Computed values

At the DFT-r2SCAN level, Ni2AuSn4 [R-3m] (at 2.5 GPa) shows a V/N of 19.3 Å3/atom.
At the DFT-PBEsol level, shandite-type Rh3Pb2S2 (+0.8% biaxial strain in the (0001) plane) shows a V/N of 18.7 Å3/atom.
As measured, CH3N3O2S (P-1) has a volume of 11.45 Å³/atom (120 K, diffraction). At the r2SCAN+D3(BJ) level, CH3N3O2S [P-1, #2] shows a V/N of 11.1 Å3/atom.
At the MS2 level, Sb6TeO12 [R-3, #148] shows a V/N of 16.4 Å3/atom.
As measured, unstrained U3Sb4 (I-43d) has a volume of 26.87 Å³/atom (diffraction). At the PET-OMat-S+D3(BJ) (machine-learned potential) level, U3Sb4 [I-43d, #220] (+1.6% biaxial strain in the (111) plane) shows a V/N of 26.1 Å3/atom.
At the DFT-PBEsol level, Sn3PdNi12 [P4/mmm] shows a V/N of 12.2 Å3/atom.
At the DFT-r2SCAN level, NaInAs [C2/m, #12] shows a V/N of 25.1 Å3/atom.
At the DFT (LDA) level, KU2Te6 [Immm, #71] shows a V/N of 31.1 Å3/atom.